Benchmark for CoC4H2O4·3H2O (P-1)

### Volume
| source | value | notes |
|---|---|---|
| r2SCAN+U+rVV10 | 9.11 Å³/atom | calculated |
| r2SCAN+rVV10 | 9.04 Å³/atom | calculated |
| expt. | 9.49 Å³/atom | 167 K, diffraction |